First-principles data

DFT (r2SCAN) run on Mg₂Sr₂SiGe (space group P4mm, tetragonal), -0.75% uniaxial strain along [110] finished: cell parameter a = 4.528 Å, c-axis lattice parameter = 7.574 Å, calculated density = 3.471 g/cc, ⟨dNN⟩ = 2.973 Å, shortest bond length from Sr to its first coordination sphere = 3.318 Å, longest Sr–neighbour distance in the first coordination sphere = 3.438 Å
DFT-PBEsol run on MgSc2SnN4 (space group I-42m) finished: hole conductivity effective mass (directional harmonic mean) = 1.646 m0, isotropic shear modulus μ (Hill approximation) = 46.41 GPa, Young's modulus (Voigt–Reuss–Hill average) = 124.9 GPa, stiffness matrix element C11 = 166.2 GPa, stiffness matrix element C12 = 119.6 GPa
MS0 run on delafossite CuScO₂ (space group R3̄m, rhombohedral), -1.6% uniaxial strain along [1-100] finished: calculated bandgap = 2.4 eV [experiment: unstrained CuScO2 (3-layer polytype, R-3m): optical gap = 3.88 eV (powder, UV-vis absorption spectra)]
HISS run on InB₂N₂P (space group P3m1, trigonal) finished: calculated bandgap = 0.0 eV
HSE06+D3(BJ) run on Pt₂TiS₆ (space group C2/m, monoclinic) finished: calculated minimum direct band gap = 1.265 eV
DFT (LDA) run on YAgO2 (space group P63/mmc), at 12 GPa finished: atomic volume = 14 Å3/atom
DFT-PBEsol run on IrPt2 (space group Immm) finished: atomic volume = 15 Å3/atom
DFT (r2SCAN) run on cubic barium zirconate, +3% shear strain between [110] and [001] (remark: without LO-TO splitting) finished: highest Γ-point phonon frequency = 505 cm⁻¹ [experiment: unstrained BaZrO3 (cubic perovskite, Pm-3m): highest zone-centre phonon = 516 cm⁻¹ (single crystal, infrared reflectivity with Kramers-Kronig analysis)]
r2SCAN+SOC run on Pd₂VTa (space group P4mm, tetragonal) finished: atomic volume = 15 Å3/atom
hybrid DFT (HSE06) run on AlGaAs₂ (space group Pmm2, orthorhombic), on the lattice of GaAlP2 finished: calculated minimum direct band gap = 1.826 eV
DFT (LDA) run on AlGa₄P₄As (space group I4̄m2, tetragonal) finished: atomic volume = 20 Å3/atom
DFT-PBEsol run on CsYSe2 (space group P-3m1) finished: lowest optical phonon frequency at Γ (imaginary shown as negative) = 47.30 cm⁻¹, relative permittivity εr (electronic contribution, averaged over directions) = 5.771, orientationally averaged refractive index in the long-wavelength limit = 2.402